{"formula": "TiTaSiGe", "sg": "Pmmm", "case": "+1% biaxial strain in the (001) plane", "xc": "rev-vdW-DF2", "volume per atom [Å3/atom]": 16.1}
{"formula": "CuInCl4", "sg": "P2/m", "case": "at 2 GPa", "xc": "LDA", "volume per atom [Å3/atom]": 19.9}
{"formula": "Cs2SrV4O12", "sg": "P4/mmm", "case": "+3% uniaxial strain along [001]", "xc": "PBEsol", "orientationally averaged effective hole mass (harmonic average) [m_e]": 3.126, "E(ε) − E(0) [meV atom⁻¹]": 2.803, "uniaxial stress (tension positive) [GPa]": 1.777}
{"formula": "GaScY6N8", "sg": "P2/m", "case": "(001)-plane biaxial strain: -2.4%", "xc": "PBEsol", "cell parameter a [Å]": 5.725, "lattice constant b [Å]": 3.267, "length of lattice vector c [Å]": 11.15, "crystallographic density Dx [g/cc]": 6.129, "mean nearest-neighbor separation [Å]": 2.309, "shortest N–neighbor distance in the first coordination shell [Å]": 2.208}
{"formula": "TiZrMgBaO6", "sg": "F-43m", "xc": "PBEsol", "formation energy [eV/atom]": -2.91}
{"formula": "Mg3MnZn2O6", "sg": "P3m1", "xc": "PBEsol", "remark": "not the ground state", "density of states within about 0.4 eV of the Fermi energy [states/eV per atom]": 0.044, "DOS spin polarization near EF [%]": 61.50, "maximum site-projected spin moment [μ_B]": 3.814}
{"formula": "NbRb3O8", "sg": "I-42m", "case": "(100)-plane biaxial strain: -0.5%", "xc": "revTPSS", "electron effective mass m* [m_e]": 2.24}
{"formula": "La2FeAlO6", "sg": "Fm-3m", "case": "at 3 GPa", "xc": "LAK", "remark": "doubtful: the run may have ended in a false, metastable or unconverged electronic or spin state", "calculated E_gap [eV]": 0.00}
{"formula": "GeSiO4", "sg": "P2", "case": "under uniaxial strain of -0.5% in the [001] direction", "xc": "r²SCAN", "largest O–ligand distance in the first coordination shell [Å]": 1.742, "mean ε_trans [%]": 0.100}
{"formula": "NiIrFe2", "sg": "P2/m", "xc": "SevenNet-l3i5 (machine-learned potential)", "remark": "not the ground state", "formation energy [eV/atom]": 0.03}
{"formula": "Ge2SbGaTe5", "sg": "P3m1", "xc": "r²SCAN", "density of states within about 0.2 eV of the Fermi energy [states/eV per atom]": 0.245}
{"formula": "B3 AlP", "case": "under uniaxial strain of -3% in the [110] direction", "xc": "r²SCAN+D3(BJ)", "remark": "without LO-TO splitting", "top zone-centre optical mode [1/cm]": 456, "lab value": "unstrained AlP (F-43m): zone-centre TO phonon = 54.6 meV (300 K)"}
{"formula": "Bi3SbTe6", "case": "sheet", "xc": "PBE", "electron affinity χ [eV]": 4.46}
{"formula": "PtPdSi", "sg": "F-43m", "xc": "PBEsol", "crystallographic density Dx [g/cc]": 10.92, "mean nearest-neighbor separation [Å]": 2.534, "cell parameter a [Å]": 5.852, "mean bond length between the Pd site and its 8 nearest neighbours [Å]": 2.534}
{"formula": "4H-Ag", "sg": "P63/mmc", "case": "+2.4% biaxial (0001) strain at constant perpendicular cell length", "xc": "EAM (force field)", "E(ε) − E(0) [meV atom⁻¹]": 13.63, "average of the two in-plane principal stresses (tension taken as positive) [GPa]": 5.014}
{"formula": "Ga2InN3", "sg": "Cm", "case": "(100)-plane biaxial strain: -2%", "xc": "GFN1-xTB (tight binding)", "E(ε) − E(0) [meV atom⁻¹]": 6.645, "average of the two in-plane principal stresses (tension taken as positive) [GPa]": -3.866}
{"formula": "WPO5", "sg": "Pnma", "xc": "PBE", "remark": "doubtful", "density of states within about 0.4 eV of the Fermi energy [states/eV per atom]": 0.369}
{"formula": "Lu4AlNbO10", "sg": "Cc", "case": "+1.5% biaxial strain in the (001) plane", "xc": "MACE-MPA-0 (machine-learned potential)", "volume per atom [Å3/atom]": 14.5}
{"formula": "NbTaP2", "sg": "C2", "xc": "PBE", "volume per atom [Å3/atom]": 15.9}
{"formula": "Zn6S3SeTe2", "sg": "P3m1", "xc": "PW91", "volume per atom [Å3/atom]": 23.5}
{"formula": "Rb2Sb2Ni2O7", "sg": "P-3m1", "xc": "PBE+U", "cell parameter a [Å]": 5.861, "length of lattice vector c [Å]": 8.595}
{"formula": "Ni2LaSrS6", "sg": "Fm-3m", "xc": "PBEsol", "formation energy [eV/atom]": -0.98}
{"formula": "HfVO4", "sg": "I-4m2", "case": "spins alternating (101) planes", "xc": "PBEsol", "volume per atom [Å3/atom]": 12.4}
{"formula": "Ni5NaO6", "sg": "C2/m", "xc": "PBE+U", "net magnetic moment μ [μB per atom]": 0.75}
{"formula": "Nb2TiCN2", "sg": "I4mm", "xc": "PBE", "volume per atom [Å3/atom]": 10.6}
{"formula": "epsilon-FeSi", "xc": "PBEsol", "crystallographic density Dx [g/cc]": 6.450, "mean nearest-neighbor separation [Å]": 2.269, "cell parameter a [Å]": 4.421, "mean bond length between the Fe site and its 13 nearest neighbours [Å]": 2.529, "lab value": "density = 6.1 g/cm³, a = 4.483 Å"}
{"formula": "SbNbH8", "sg": "C2/m", "xc": "PET-MAD-S 1.6 (machine-learned potential)", "remark": "doubtful: it includes the strain energy of another functional's geometry", "formation energy [eV/atom]": 0.62}
{"formula": "In2CaSe4", "sg": "I-42m", "xc": "HSE06@PBE", "calculated minimum vertical band gap [eV]": 1.886}
{"formula": "MnRhS4", "sg": "P21/c", "xc": "PBEsol", "volume per atom [Å3/atom]": 13.7}
{"formula": "WRuN2", "sg": "P3m1", "xc": "PBE", "cell parameter a [Å]": 2.892, "length of lattice vector c [Å]": 6.393, "crystallographic density Dx [g/cc]": 11.22, "mean nearest-neighbor separation [Å]": 2.018}
{"formula": "Ti2CaSrO6", "sg": "I-42m", "case": "(001)-plane biaxial strain: -2.4%", "xc": "r²SCAN", "strain perpendicular to the (001) plane [%]": 1.773}
{"formula": "WMoO6", "case": "sheet, -1% uniaxial strain in its plane, at right angles to a shortest lattice vector", "xc": "PBE", "remark": "doubtful", "electron affinity χ [eV]": 7.65}